Crystal; Space group; Case; Functional; Remark; Result; experiment
Nb₂O₅; Pmmn; -; MACE-MPA-0+D3(BJ) (machine-learned potential); -; V/N 14.5 Å³/atom; Nb2O5 (C2/c): volume 11.91 Å³/atom (diffraction)
(112̄0)-oriented Ga₂CS surface; R3m; 3.5 Å thick film; DFT (PBE); -; surface energy σ 0.75 J m-2; -
CaSr₂F₆; P3̄m1; neutral interstitial copper atom, periodic cell with 36 atoms; DFT-LDA; -; maximum host-atom displacement Δr_max 0.065 Å; -
AlBN₂; Cm; neutral missing boron atom (site 2 of 2), biaxially strained by -0.5% in the (001) plane (ordered-cell indices), supercell of 32 atoms; DFT (PBE); doubtful; highest spin moment of any atom 0.572 Bohr magnetons; -
GeS; R3m; Sb substituting for Ge, 12.5% Sb; DFT (PBEsol); -; calculated energy gap between occupied and unoccupied states 0.000 eV; -
InAlAs2; Cm; -; r²SCAN+D3(BJ); doubtful: it includes the strain energy of another functional's geometry; ΔE_f -0.47 eV atom⁻¹; -
Ni; -; substitutional gold atom, on 1 of 27 sublattice sites; WC; -; "electronic density of states near the Fermi level (within about 0.4 eV) 1.501 states/eV per atom; degree of spin polarisation around E_F -65.56 %; M_tot per cell 16.39 Bohr magnetons; highest spin moment of any atom 0.681 Bohr magnetons"; -
B₂NP; Cm; neutral missing boron atom (site 2 of 6), 24-atom supercell, elemental reference states; WC; doubtful: it includes the strain energy of another functional's geometry; ΔE_f 1.85 eV; -
ZrNbSn4S6Se6; P3m1; -; PET-OMAD-S (machine-learned potential); doubtful: it includes the strain energy of another functional's geometry; enthalpy of mixing ΔH_mix from the P3m1 end members NbSn₂S₃Se₃ and ZrSn₂S₃Se₃ 2.583 meV/atom; -
ordered W₀.₅Mo₀.₅O₃; P4/nmm; nitrogen replacing oxygen (next to 1 W), on 1 of 24 sublattice sites; DFT (PBEsol); -; "M_tot per cell 1 Bohr magnetons; highest spin moment of any atom 0.421 Bohr magnetons"; -
Fe5Co3; Im-3m; Mn substituting for Co, 1 in 12; DFT (PBEsol); doubtful; electronic density of states near the Fermi level (within about 0.4 eV) 0.675 states/eV per atom; -
(100)-oriented ordered Zr₀.₅Ti₀.₅Si surface; Pmn2₁; 5.6 Å thick film; DFT (PBE); -; surface energy σ 1.81 J m-2; -
(100)-oriented HgTeWO₆ surface; P4̄2₁m; 8.0 Å thick film; HSE06@PBE; -; calculated direct gap E_g,dir 3.770 eV; -
PtNi2CuAl6; P3m1; (11-20) surface, 4.1 Å film; r²SCAN+rVV10; -; calculated energy band gap 0.00 eV; -
ordered GeSe₀.₅Te₀.₅; Pmc2₁; 2D sheet, 2-layer-thick film; rev-vdW-DF2; doubtful: the cells may differ in a second way, such as a distortion that only some of them made, so their differences needn't come from the stated change; calculated direct gap E_g,dir 0.553 eV; -
TaLi₇O₆; R3; nitrogen replacing oxygen (6-fold site), 16.7% N substitution; DFT (PBEsol); -; "M_tot per cell 1 Bohr magnetons; highest spin moment of any atom 0.500 Bohr magnetons"; -